Computed values

Task: estimate the MVS result for cubic CuF₆Zr (Fm-3m, No. 225).
Answer: magnetic moment 0.12 μB per atom

Q: What does DFT (r2SCAN) give for Mn₆PdRu (Pm-3, No. 200) (fixed V₆RuPd cell) (remark: doubtful)?
A: The average nearest-neighbor distance is 2.446 Å and the mean distance between the manganese site and the 14 closest atoms is 2.769 Å.

Task: estimate the DFT-PBEsol result for Ba₂O₆ScTa (P4/mmm, No. 123) (uniaxial strain ∥ [001]: -1.5%).
Answer: ⟨ε_⊥⟩ 0.304 %

Q: What does MACE-MPA-0 (machine-learned potential) give for SrZnGe2O6 (R-3)?
A: The bulk modulus is 106 GPa.

Task: estimate the WC result for As₂Ba₂MnO₂Zn₂ (I4/mmm, No. 139) (ISPIN = 1).
Answer: D(E) averaged from about 0.4 eV below to about 0.4 eV above E_F 0.575 states/eV per atom

Task: estimate the rev-vdW-DF2 result for Au2SiO3 (P21/m).
Answer: E_f -1.27 eV atom⁻¹

Task: estimate the DFT-PBEsol result for As₂Se₃Sn₃Te₃ (C2/m, No. 12).
Answer: calculated energy band gap 0.00 eV

Q: What does DFT-PBEsol give for antifluorite Mg₂Si (uniaxial strain ∥ [111]: +0.8%) (remark: without LO-TO splitting)?
A: The highest Γ-point phonon frequency is 283 cm⁻¹.
Experimentally, unstrained Mg2Si (Fm-3m) has a highest zone-centre phonon of 266.9 cm⁻¹ (300 K, infrared-active TO mode).

Q: What does MACE-MPA-0 (machine-learned potential) give for AgAuInPd₂ (R3m, No. 160)?
A: The E_f is -0.08 eV atom⁻¹.

Task: estimate the DFT (r2SCAN) result for Nb4W2RuCu (R-3m).
Answer: elastic modulus C33 349.6 GPa, elastic modulus C44 79.66 GPa, Poisson's ratio (Hill) 0.335, polycrystalline longitudinal elastic wave velocity v_l 5.376 km s⁻¹, polycrystalline shear wave velocity 2.678 km s⁻¹ and Debye temperature derived from elastic moduli 353.5 K

Q: What does DFT (LDA) give for C18H16N4O2 (P-1) (at 6 GPa)?
A: The conduction-band effective mass is 3.87 m₀.

Task: estimate the MACE-MPA-0 (machine-learned potential) result for OSY (Cm, No. 8).
Answer: V/N 18.5 Å^3/atom

Q: What does MACE-MPA-0 (machine-learned potential) give for Ti3W3Al2C4 (P3m1)?
A: The V/N is 12.2 Å^3/atom.

Task: estimate the HSE06+D3(BJ) result for F₆NO₂Sb (Cmmm, No. 65).
Answer: calculated smallest direct gap 5.952 eV

Q: What does DFT-PBEsol give for Zn3Hg2STe4 (R3m)?
A: The density ρ is 6.603 g/cm3, the average nearest-neighbor distance is 2.608 Å, the unit cell dimension a is 4.316 Å, the unit-cell parameter c is 53.30 Å and the mean distance between the zinc site and the 4 closest atoms is 2.610 Å.

Q: What does TM give for DyPd2Pb (Fm-3m)?
A: The D(E) averaged from about 0.2 eV below to about 0.2 eV above E_F is 2.199 states/eV per atom, the mean Fermi speed is 1.411 10⁵ m/s, the degree of spin polarisation around E_F is -77.23 % and the maximum site-projected spin moment is 4.600 μB.